DFT results

r2SCAN meta-GGA gives PtSn4 (space group C2/c) a lattice parameter along the a axis of 6.461 Å, a lattice parameter b of 11.46 Å and a cell length c of 6.458 Å.
DFT (PBEsol) gives the (010) ZrHfSi2 surface (space group P21/m) (film thickness 3.8 Å) an avg. NN distance rNN of 2.556 Å, a vertical distance between the film's topmost and bottommost nuclei of 2.108 Å and a shortest interatomic contact of 2.414 Å.
PBE+D3(BJ) gives the (11-20) Al5AsSb4 surface (space group R3m) (film thickness 4.3 Å) an E_vac − E_CBM of 3.50 eV.
PET-OMat-S (machine-learned potential) gives a Fe substitutional on Ni (site 1 of 2) in CoNi3Si8 (space group Pmmm) (substituted fraction x = 1/6) a substitution energy E_sub of -0.15 eV.
r2SCAN meta-GGA gives the (11-20) surface of CdSnAs2 (space group R-3m) (8.0 Å film) an avg. NN distance rNN of 2.702 Å, a vertical distance between the film's topmost and bottommost nuclei of 6.100 Å and a shortest interatomic contact of 2.685 Å.
DFT (PBE) gives a sheet of InSb3Se4TeS (remark: doubtful: it includes the strain energy of another functional's geometry) an alloy formation energy referenced to the corresponding InSb3Se4Te2 and InSb3Se4S2 sheets of 23.14 meV atom⁻¹.
r²SCAN+D3(BJ)-ATM predicts that a neutral Ga self-interstitial in wurtzite gallium monophosphide (space group P63mc) (Ga-rich case, periodic cell with 36 atoms) (remark: doubtful: it includes the strain energy of another functional's geometry) has an energy of formation of 3.61 eV.
DFT (PBEsol) predicts that In5P2Sb3 (space group Imm2) has a ΔHf of -0.09 eV/atom.
WC gives the (11-20) TaNbC2 surface (space group R-3m) (film thickness 9.4 Å) (remark: doubtful: it includes the strain energy of another functional's geometry) a surface formation energy of 3.52 J/m².
DFT (PBE) predicts that TiNiGe2 (space group Pmn21) (remark: doubtful: it includes the strain energy of another functional's geometry) has a ΔHf of -0.31 eV/atom.
HSE06@PBE gives the (11-20) HfSiC2 surface (space group R3m) (film thickness 8.3 Å) an ionization potential (IP) of 4.14 eV.
r2SCAN meta-GGA gives Ag3Ga (space group Pm-3m) (remark: doubtful) a density of states within about 0.4 eV of the Fermi energy of 0.345 states/eV per atom.
DFT (PBE) gives Sn3GeF8 (space group C2) a computed energy band gap of 3.44 eV.
PET-MAD-S 1.6 (machine-learned potential) gives Ta (space group Im-3m) a bulk elastic modulus of 136 GPa. As measured, it has a bulk modulus of 192 GPa (bcc, single crystal, 300 K, adiabatic).
DFT-LDA gives neutral interstitial Li in manganese(II) molybdate (space group P2/c) (24-atom supercell) (remark: not the ground state; doubtful: the moment doesn't fit the electron count, so bands are partly filled on this k-mesh) a net spin magnetization integrated over the cell of 10.11 μ_B and a max. atomic spin moment ms of 2.053 μ_B.
r²SCAN+D3(BJ) gives a sheet of Ti4N4Cl3Br (space group Fmm2) (number of layers: 1) a cleavage energy Ecl of 0.27 J/m².
DFT (PBE) predicts that the (110) HfWTe8 surface (space group P422) (film thickness 9.3 Å) has an electron work function of 3.98 eV.
PW91 predicts that SrHfCO (space group R3m) (remark: doubtful: it includes the strain energy of another functional's geometry) has a ΔHf of -1.47 eV/atom.
DFT (PBEsol) predicts that a (001) film of Co3Pd2 (approximately 8 Å thick, {210} in cubic notation, with silver replacing the outermost palladium) has an avg. NN distance rNN of 2.449 Å, a thickness d from the bottommost to the topmost atom of 7.592 Å and a nearest-neighbor distance between a substituted site and the rest of the film of 2.624 Å.
DFT (PBE) gives the (100) KMgSb surface (space group P4/nmm) (film thickness 9.7 Å) an ionization potential (IP) of 3.54 eV.
HSEsol predicts that a sheet of zinc gallium sulfide has an E_vac − E_CBM of 3.59 eV.
DFT (PBEsol) predicts that Hg4TeSe3 (space group P-43m) has a computed energy band gap of 0.00 eV.
DFT (PBE) gives InGaTe2 (space group P2/m) a computed energy band gap of 0.00 eV.
DFT (PBEsol) predicts that the (010) CoNiCu surface (space group Imm2) (film thickness 8.8 Å) has an electron work function of 4.93 eV.
PET-OMAD-S (machine-learned potential) gives PbSi2Ge3 (space group Pmn21) a V/N of 24.2 Å³/atom.
DFT (PBEsol) predicts that the (001) surface of Sc2AlN3 (space group Immm) (9.2 Å film) has an avg. NN distance rNN of 2.051 Å, a vertical distance between the film's topmost and bottommost nuclei of 7.405 Å and a shortest interatomic contact of 1.956 Å.
DFT (PBE) gives zincblende aluminium arsenide (space group F-43m) a computed max. energy gap near EF of 1.496 eV and a computed energy gap between occupied and unoccupied states of 1.496 eV. In experiments on it, the band gap is 2.1 eV (zinc blende, photoresponse of surface barrier contact).
PBE+D3 gives the (10-10) surface of wurtzite ZnS (space group P63mc) (13.3 Å film) a computed minimum direct band gap of 2.173 eV. Experiment gives bulk ZnS (P63mc) a band gap of 3.87 eV.
RPBE predicts that the (100) In2SeS surface (space group Pmn21) (film thickness 4.0 Å) (remark: doubtful: it includes the strain energy of another functional's geometry) has a surface formation energy of -0.09 J/m².
PBE+D3(BJ) gives a neutral As monovacancy (next to 2 Ga and 2 In) in In2Ga3Al2As7 (space group P1) (relative to the pure elements, supercell of 28 atoms) (remark: doubtful: it includes the strain energy of another functional's geometry) an energy of formation of 2.44 eV.
DFT-LDA gives the (11-20) surface of ScAlO3 (space group R-3) (10.0 Å film) a surface formation energy of 1.78 J/m².
PET-OMat-S (machine-learned potential) predicts that the (100) Li2VAlO4 surface (space group Pmmn) (film thickness 10.1 Å) has a surface formation energy of 0.58 J/m².